Computed values

hexagonal Ti$_2$RhPtSi$_2$ [P$\bar{6}$m2] was studied in r²SCAN, where its calculated energy band gap equals 0.00 eV. Within PBEsol, orthorhombic HfGaZn [Imma] is found to have a formation energy per atom of -0.40 eV/atom. Li2RbSbBr6 [R-3] (+1.6% equibiaxial strain in (0001)) was studied in MS2, where its E$_{strained}$ − E$_{unstrained}$ equals 1.723 meV/atom and its average in-plane stress (σ$_{xx}$ + σ$_{yy}$)/2 (tensile > 0) equals 0.508 GPa. monoclinic zirconium trisulfide [P2$_1$/m] was studied in rVV10, where its atomic volume equals 21.4 Å^3/atom. Within PBEsol, orthorhombic ZrIr$_2$ [Cmmm] (remark: without LO-TO splitting) is found to have a highest optical phonon frequency at Γ of 250 cm⁻¹. trigonal TiSi$_2$C$_3$ [P3m1] (-2% uniaxial strain along [0001]) was studied in evGW0@r2SCAN, where its calculated E$_g$^dir equals 1.976 eV. Within PBEsol, CdBe3S3Se [Pmm2] (-1.5% uniaxial strain along [100]) is found to have an atomic volume of 17.0 Å^3/atom. tetragonal SrLu$_2$S$_2$H$_4$ [I4/mmm] (+0.5% uniaxial strain along [100]) was studied in AM05, where its E$_{strained}$ − E$_{unstrained}$ equals 0.160 meV/atom and its σ$_{uniaxial}$ (tensile > 0) equals 0.723 GPa. CdZn3O4 [Amm2] was studied in PBEsol+D3(BJ), where its calculated E$_g$^dir equals 0.426 eV. In the lab, CdZn3O4 (alloy, P63mc) shows a band gap of 2.46 eV (film, near-band-edge luminescence). B2 PdAl [Pm-3m] (+2.4% biaxial strain in the (001) plane) was studied in HISS (remark: doubtful: the k-mesh, or the interpolation on it, may be too coarse), where its atomic volume equals 14.5 Å^3/atom. Within SevenNet-0 (machine-learned potential), cubic IrIn$_2$ [Fm$\bar{3}$m] is found to have a bulk elastic modulus of 90 GPa. Within LDA, Al4N3As [Pmm2] is found to have a DOS within ~0.2 eV of E$_F$ of 0.099 states/eV per atom. Within PET-OMat-S (machine-learned potential), hexagonal Sc$_6$RhP$_2$ [P$\bar{6}$2m] is found to have a single-crystal elastic constant C44 of 58.39 GPa, a Poisson's ratio (Voigt–Reuss–Hill average) of 0.318, an aggregate compressional wave velocity V$_P$ of 5.663 km/s, a speed of sound (shear waves, polycrystal) of 2.927 km/s and a Debye characteristic temperature from elastic data of 363.6 K. Within BLYP, SrCuO2 [P4/mmm] (on the lattice of CaCuO2) is found to have a lowest Γ-point phonon frequency excluding acoustic modes (imaginary reported as negative) of 148.1 cm⁻¹. Within PET-OMAD-S+D3(BJ) (machine-learned potential), rhombohedral ordered Cd$_{0.2}$Zn$_{0.8}$Se$_{0.2}$Te$_{0.8}$ [R3m] is found to have a polycrystalline shear modulus in the Voigt-Reuss-Hill approximation of 21.02 GPa, a polycrystalline Young's modulus (Hill) of 55.71 GPa, a single-crystal elastic constant C11 of 84.93 GPa, a single-crystal elastic constant C12 of 37.33 GPa, a single-crystal elastic constant C13 of 33.94 GPa and a single-crystal elastic constant C33 of 98.66 GPa. rhombohedral BaRhZn$_2$ [R$\bar{3}$m] was studied in r²SCAN, where its ρλ along the c-axis equals 53.77 10⁻¹⁶ Ω m². orthorhombic LuPb [Cmcm] (on the lattice of ScPb) was studied in r²SCAN, where its DOS within ~0.2 eV of E$_F$ equals 0.456 states/eV per atom and its Fermi velocity averaged over the Fermi surface equals 5.700 10⁵ m/s. Within PBEsol, tetragonal MgB$_2$C$_2$ [I4/mcm] is found to have an atomic volume of 9.0 Å^3/atom. ZnPbP2 [P-4m2] was studied in PET-MAD-S 1.6 (machine-learned potential), where its formation energy per atom equals -0.09 eV/atom. Within PBEsol, B2 NiMn [Pm-3m] (+4.5% uniaxial strain along [001]) (remark: without LO-TO splitting) is found to have a highest optical phonon frequency at Γ of 265 cm⁻¹. trigonal RbScSe$_2$ [P$\bar{3}$m1] was studied in GW (G0W0 from HSE06), where its calculated energy band gap equals 3.27 eV. orthorhombic Ti$_3$Ta$_2$NbW$_3$Al$_3$ [Imm2] was studied in HSE06, where its speed of sound (shear waves, polycrystal) equals 2.756 km/s and its Debye characteristic temperature from elastic data equals 362.5 K. Within rev-vdW-DF2, In3PAs2 [P3m1] is found to have a formation energy per atom of -0.18 eV/atom. Within HSE06, tetragonal Rb$_2$TiCl$_4$Br$_2$ [I4/mmm] (+1.6% biaxial strain in the (001) plane) (remark: without LO-TO splitting) is found to have a highest optical phonon frequency at Γ of 334 cm⁻¹.